Simulation summary

[HSE06 hybrid DFT] CaF2 [Fm-3m]: calculated smallest direct gap = 9.581 eV; vs measured: smallest direct gap 12.1 eV (far-UV reflectance)
[rMGGAC] LiAgZnIn [F-43m, #216], using the PdAgZnIn cell parameters: density of states within about 0.2 eV of the Fermi level = 0.228 states/eV per atom, mean Fermi velocity = 12.99 10⁵ m/s